- Rb₂LiInH₆ [Fm3̄m, No. 225]: r²SCAN compression modulus 28 GPa
- In2STe2 [P2/m]: LDA ΔEf -0.41 eV/atom
- Mo₂SnS₂Se₄ [P3m1, No. 156]: HSE06 (remark: doubtful: the gap is so narrow that the bands may be inverted) hole effective mass mh* harmonically averaged over directions 0.847 m_e
- LiIrGe₂O₆ [R3, No. 146]: HSE06 elastic stiffness constant C33 296.4 GPa, elastic stiffness constant C44 85.05 GPa, νH 0.297, polycrystalline longitudinal sound velocity 6.407 km/s, polycrystalline transverse sound velocity 3.444 km/s, elastic-constant Debye temperature TD 540.1 K
- InGa₅P₃As₃ [Pmm2, No. 25]: r²SCAN ΔEf -0.46 eV/atom
- TiVGe₄ [F222, No. 22], +0.8% biaxial strain in the (001) plane: PBEsol volume per atom 15.0 Å^3/atom
- Fe₄PtPd₃ [C2/m, No. 12]: PBEsol ΔEf -0.08 eV/atom
- β-MnB, +0.75% biaxial strain in the (010) plane: r²SCAN a-axis lattice constant 5.529 angstrom, b-axis lattice constant 2.944 angstrom, cell length c 4.140 angstrom, ρ 6.481 g/cm³, average nearest-neighbour interatomic distance 1.979 angstrom, shortest B nearest-neighbour distance 1.797 angstrom [expt.: MnB (Pnma): a = 5.58, b = 2.98, c = 4.15 Å (room-temperature XRD, on the paper's own axes); unstrained MnB (FeB type, Pnma): density 6.37 g/cm³ (X-ray density, X-ray diffraction)]
- Rb₂InGaAs₂O [Cm, No. 8], at 2 GPa: r2SCAN-L (remark: doubtful) electron effective mass 0.31 m_e
- MgCd4S4Te [R3m]: HSE06 a-axis lattice constant 4.226 angstrom, cell length c 51.73 angstrom, ρ 4.543 g/cm³, average nearest-neighbour interatomic distance 2.549 angstrom, shortest Cd nearest-neighbour distance 2.531 angstrom, distance from cadmium to the furthest atom in its first coordination sphere 2.832 angstrom
- Mg₃HgZn₂S₆ [P1, No. 1], Cm order with 33% unlike pairs: evGW@r2SCAN calculated bandgap energy 3.49 eV
- Ta₃WFe₂ [P4/mmm, No. 123]: MACE-MPA-0 (machine-learned potential) wavenumber of the lowest-lying optical phonon at the Brillouin zone centre (negative if imaginary) 66.95 cm-1
- Hf₂SnSe₆ [C2/m, No. 12], on the lattice of Hf2TiSe6: rev-vdW-DF2 (remark: doubtful: the gap is so narrow that the bands may be crossed or inverted) calculated bandgap energy 0.03 eV
- Co₂Pt₃Ni₂ [I4mm, No. 107]: PBEsol wavenumber of the lowest-lying optical phonon at the Brillouin zone centre (negative if imaginary) 65.78 cm-1
- SrBiFeSnO₆ [R3, No. 146], on the lattice of SrBiFeTiO6: HSE06 average nearest-neighbour interatomic distance 2.075 angstrom, average of the 6 shortest interatomic distances from the Sn site 2.038 angstrom
- TaPdNi₂ [P4/mmm, No. 123], on the lattice of TaFeNi2: WC density of electronic states g(E) within roughly 0.2 eV on either side of the Fermi level 1.514 states/eV per atom, avg. Fermi velocity vF 2.002 10⁵ m/s, largest on-site spin moment 0.001 Bohr magnetons
- Cu₂Zn₃Ga₃ [R32, No. 155]: r²SCAN volume per atom 14.3 Å^3/atom
- cubic LaNiO₃: r2SCAN+rVV10 density of electronic states g(E) within roughly 0.2 eV on either side of the Fermi level 0.232 states/eV per atom
- Hf₂SSe₃ [P3m1, No. 156], -3% biaxial strain in the (0001) plane: r2SCAN+D3(BJ) half-trace of the in-plane stress tensor (compression negative) -5.320 GPa
- Sr3WO6 [C2/m]: r2SCAN0 calculated direct gap Eg,dir 5.673 eV
- MgCo2 [Fd-3m], spins parallel: PBEsol a-axis lattice constant 6.731 angstrom, ρ 6.194 g/cm³, average nearest-neighbour interatomic distance 2.517 angstrom
- Hf3FeRh2 [P4/mmm]: PBEsol+DMFT maximum PM-phase persistent d-shell moment 0.708 Bohr magnetons, maximum instantaneous local moment of a d shell 1.795 Bohr magnetons, ratio of the quasiparticle effective mass to the band mass 1.546
- Mn3Fe4 [I4/mmm]: PBEsol volume per atom 10.7 Å^3/atom
- C₁₄H₁₄N₄O₄ [P1̄, No. 2], at 4 GPa: rVV10 (remark: doubtful) electron effective mass 1.98 m_e